Calculated properties

HfWO5 [Pm], -1.5% biaxial strain in the (100) plane by PBEsol -> lattice parameter along the a axis 3.896 Å, unit cell dimension b 3.738 Å, c-axis lattice parameter 6.458 Å, density 7.883 g/cm^3, mean distance to the closest neighbouring atom 1.886 Å, minimum first-shell distance around W 1.791 Å
SnSi<sub>3</sub>Ge<sub>4</sub> [Pmm2], biaxially strained by -1% in the (001) plane by GFN1-xTB (tight binding) -> lowest zone-centre optic mode frequency (negative when imaginary) 45.06 cm-1
intermetallic SrCoSn [Pnma] by PBE -> cell volume per atom 23.1 A^3/atom
intermetallic MnCoPt<sub>3</sub>Ni<sub>3</sub> [P-4m2], biaxially strained by -0.75% in the (001) plane by LDA -> magnetic moment per atom 0.01 μB/atom
beta-SiC, biaxially strained by -0.5% in the (111) plane by PBEsol -> computed energy gap 1.20 eV; vs lab value: unstrained SiC (3C, F-43m): band gap 2.3 eV (indirect)
CSi<sub>5</sub>N<sub>8</sub> [F-43m] by PBEsol -> density 4.050 g/cm^3, mean distance to the closest neighbouring atom 1.724 Å, lattice parameter along the a axis 7.570 Å, mean distance d<sub>avg</sub> of the 4 nearest atoms from the C site 1.632 Å
Cd3ZnBr8, sheet by HSE06@PBE -> computed energy gap 4.69 eV
β-Cu<sub>2</sub>P<sub>2</sub>O<sub>7</sub>, biaxially strained by +1% in the (100) plane by PBE+U+D3(BJ) (remark: not the ground state) -> largest atomic spin magnetic moment 0.762 Bohr magnetons
Sn<sub>2</sub>CGe [Pmm2] by PBE -> cell volume per atom 22.7 A^3/atom
SrRuO<sub>3</sub> (strontium ruthenium oxide) [I4/mcm] by PBE -> magnetic moment per atom 0.38 μB/atom; vs lab value: SrRuO3 (orthorhombic perovskite, Pnma): saturation moment per atom 0.28 μB
TiWN<sub>2</sub> (titanium tungsten nitride) [Pmm2] by rSCAN -> cell volume per atom 9.8 A^3/atom
YCl<sub>3</sub> (yttrium chloride), freestanding sheet, biaxial strain ε<sub>∥</sub> = +1.5% by PBE -> computed lowest direct band-gap energy E<sub>dir</sub> 5.191 eV
PbSi<sub>9</sub> (lead silicide) [I-4] by GFN1-xTB (tight binding) -> lowest zone-centre optic mode frequency (negative when imaginary) 77.53 cm-1
ZnCdCu<sub>2</sub>F<sub>8</sub> (zinc cadmium copper fluoride) [Cccm] by PBE -> magnetic moment per atom 0.17 μB/atom
SnSi3 [P-4m2], +1.5% biaxial strain in the (001) plane by PET-OMat-S (machine-learned potential) -> cell volume per atom 24.2 A^3/atom
CsCNO [Pnma] by PBE+D3(BJ) -> computed energy gap 4.57 eV
Zn<sub>2</sub>PI [Cm] by PBE -> computed energy gap 0.00 eV
FeCoO<sub>2</sub> (iron cobalt oxide) [P3m1], -1.5% strain applied along the [0001] axis by PBEsol (remark: doubtful) -> tension-positive uniaxial stress -1.282 GPa
PbGeSSe [Pm], +2.4% biaxial strain in the (001) plane by PBE0 -> computed energy gap 1.96 eV
GaInPSb [R3m], -0.8% strain applied along the [0001] axis by revPBE+D3 -> cell volume per atom 27.3 A^3/atom
fluorite CdF2 [Fm-3m] by HSE06@PBE -> computed lowest direct band-gap energy E<sub>dir</sub> 5.487 eV; vs lab value: smallest direct gap 8.4 eV
PbFe<sub>2</sub>HfO<sub>6</sub> (lead iron hafnium oxide) [R32] by r2SCAN -> largest atomic spin magnetic moment 4.123 Bohr magnetons
CuBiSe2 [R-3m] by PBEsol -> density of states within about 0.2 eV of the Fermi energy 0.147 states/eV per atom
FeSbS<sub>2</sub>Te<sub>2</sub> [P-6m2] by rev-vdW-DF2 -> density of states within about 0.2 eV of the Fermi energy 0.649 states/eV per atom, electron spin polarization in an energy window around E<sub>F</sub> -12.29 %, largest atomic spin magnetic moment 1.393 Bohr magnetons
Cs<sub>4</sub>CdPb<sub>3</sub>Br<sub>12</sub> (cesium cadmium lead bromide) [Im-3m], +2.4% biaxial strain parallel to (001), zero out-of-plane strain by HSE06@PBE -> computed energy gap 2.25 eV
Hf<sub>2</sub>Zr<sub>2</sub>NbN<sub>5</sub> (hafnium zirconium niobium nitride) [R3m], -4.5% biaxial strain parallel to (0001), zero out-of-plane strain by PBE -> density of states within about 0.2 eV of the Fermi energy 0.297 states/eV per atom, ΔE vs. the undeformed cell 99.85 meV/atom, direction-averaged in-plane stress σ<sub>ip</sub> (positive for tension) -33.30 GPa
Cr2AlBi [P2_1, monoclinic], +1% biaxial strain in the (001) plane by LDA -> longest Bi bond length in the first coordination shell 3.233 Å, lattice strain perpendicular to the (001) planes -1.044 %
MgCdTe<sub>2</sub> (magnesium cadmium telluride) [P-4m2] by MACE-MPA-0 (machine-learned potential) -> cell volume per atom 35.7 A^3/atom
RuCoIr<sub>2</sub>Si<sub>8</sub> (ruthenium cobalt iridium silicide) [P2/m], under uniaxial strain of +3% in the [010] direction, other dimensions fixed by PBE -> density of states within about 0.4 eV of the Fermi energy 0.464 states/eV per atom, ΔE vs. the undeformed cell 7.558 meV/atom, tension-positive uniaxial stress 5.341 GPa
Al<sub>2</sub>AsP [P-4m2], +3% strain applied along the [001] axis by LDA -> cell volume per atom 21.4 A^3/atom
Cd7S3Se2Te2 [Imm2], +0.5% biaxial strain in the (010) plane by Stillinger-Weber (force field) -> ΔE vs. the undeformed cell 0.446 meV/atom, direction-averaged in-plane stress σ<sub>ip</sub> (positive for tension) 0.506 GPa
Na<sub>2</sub>ReMoO<sub>6</sub> (sodium rhenium molybdenum oxide) [R-3] by PBEsol -> cell volume per atom 11.5 A^3/atom